PBE+D3(BJ) gives a sheet of 1T-TaS2 [P-3m1] (4 layers) a cleavage energy of 0.62 J/m². PBE predicts that $\mathrm{Nb_{Zr}}$ in α-zirconium monosilicide [Pnma, orthorhombic] (25% Nb doping, -0.75% biaxial strain in the (010) plane) has a lattice constant a of 6.965 Å, a lattice constant b of 3.753 Å, a lattice constant c of 5.282 Å, a mean distance from the doped site to its 7 nearest neighbours of 2.741 Å and a change in volume per atom of -1.808 %. PBEsol predicts that the (110) surface plane of Pb1 Sn1 Te2 [P4/mmm, tetragonal] (film 9.5 angstroms in thickness) has an electron affinity of 3.87 eV. PBE predicts that the (10$\bar{1}$0) surface plane of C3 V2 W1 [P$\bar{6}$2c, hexagonal] (film 8.5 angstroms in thickness) has a density of states within about 0.2 eV of the Fermi level of 0.502 states/eV per atom. When TiS2 (P-3m1) is measured, the band gap is 1.0 eV (film, 1 layer, ARPES). PBE+D2 gives a nanosheet of titanium disulfide (TiS$_2$) [P$\bar{3}$m1, trigonal] (5-layer stack) a calculated band gap of 0.00 eV. PBEsol predicts that Pd substituting for Cu (site 1 of 2) in Cu2ZnSnS4 [I-4] (under +2% of biaxial strain in the (001) plane, 1 in 8) has a calculated gap between filled and empty levels of 0.000 eV. PBEsol gives $\mathrm{Vac_{V}}^{0}$ in C1 V2 [P$\bar{3}$m1, trigonal] ((0001)-oriented, in-plane biaxial strain of +2.25%, supercell size 27 atoms) a density of states within about 0.4 eV of the Fermi level of 0.744 states/eV per atom. PET-MAD-S 1.6 (machine-learned potential) predicts that the (101) surface plane of theta-Al$_2$Cu [I4/mcm, tetragonal] (film 5.6 angstroms in thickness) has a surface energy of 1.24 J/m². PBE predicts that $\mathrm{V_{Ge}}^{0}$ (site 4 of 4) in Ge3 Si2 Sn1 [Cm, monoclinic] (36-atom supercell) has a calculated gap between filled and empty levels of 0.000 eV. PBEsol predicts that the (100) surface of Ga2AlP3 [Imm2] (7.7 Å film) has an ionization potential of 5.50 eV. r2SCAN predicts that Al1 Sc2 [P6$_3$/mmc, hexagonal] has a density of states within about 0.2 eV of the Fermi level of 1.124 states/eV per atom. WC predicts that the (100) surface of TiCrO4 [Pmn21] (7.3 Å film) has a largest spin moment on one atom of 2.422 μB. PBEsol gives the (001) surface of CoPtSi2 [P21] (9.4 Å film) a mean distance to the nearest neighbour of 2.336 Å, a distance between the film's outermost nuclei of 8.403 Å and a shortest distance between two atoms of 2.268 Å. PET-OMat-S (machine-learned potential) gives Al1 In2 N6 Sc3 [C2/m, monoclinic] a formation energy of -1.02 eV per atom. PBEsol predicts that ordered Zn$_{0.25}$Cd$_{0.75}$O [Pm$\bar{3}$m, cubic] has a formation energy of -1.07 eV per atom. PBE gives $\mathrm{Cu_{Ag}}^{0}$ (site 2 of 2) in Ag2 Cu3 Se4 [P$\bar{4}$3m, cubic] (36-atom supercell) a density of states within about 0.4 eV of the Fermi level of 0.644 states/eV per atom. PBEsol gives the (111) surface of Mn3Ge [Pm-3m] (6.2 Å film) a density of states within about 0.2 eV of the Fermi level of 1.431 states/eV per atom, a spin polarisation near the Fermi level of 1.44 % and a largest spin moment on one atom of 1.926 μB. r2SCAN gives $\mathrm{V_{N}}^{0}$ in Al1 As1 B1 N1 [P1, triclinic] (supercell size: 36 atoms, reference: pure elements) (remark: doubtful: it includes the strain energy of another functional's geometry) a formation energy of 3.42 eV. r²SCAN+rVV10 gives a neutral W vacancy (next to 1 Ge and 9 Si) in W2GeSi3 [Pm] (24-atom cell) a density of states within about 0.4 eV of the Fermi level of 0.115 states/eV per atom. PBEsol gives the (110) surface plane of ordered In$_{0.5}$Ga$_{0.5}$N [I$\bar{4}$2d, tetragonal] (film 3.4 angstroms in thickness) an electron affinity of 4.01 eV. PBEsol predicts that Ge1 Si1 W1 [I4mm, tetragonal] has a bulk modulus of 217 GPa. PET-MAD-S 1.6 (machine-learned potential) predicts that $\mathrm{Sc_{Ta}}$ (site 1 of 3) in C3 Ta3 Ti1 [R3m, rhombohedral] (1 out of 12) has a substitution energy of -0.08 eV. SevenNet-0 (machine-learned potential) gives Si2P2S [Cmc21] a shear modulus (Hill average) of 23.25 GPa, a Young's modulus (Hill average) of 57.15 GPa, a Poisson's ratio (Hill average) of 0.229, a longitudinal speed of sound in a polycrystal of 5.169 km/s, a transverse speed of sound in a polycrystal of 3.064 km/s and an elastic Debye temperature of 371.3 K. PBE gives Ag1 Li1 Mg2 [Fm$\bar{3}$m, cubic] a lattice constant a of 6.675 Å, a density of 3.650 g/cm³, a mean distance to the nearest neighbour of 2.890 Å and a mean distance from Ag to its 8 nearest neighbours of 2.890 Å.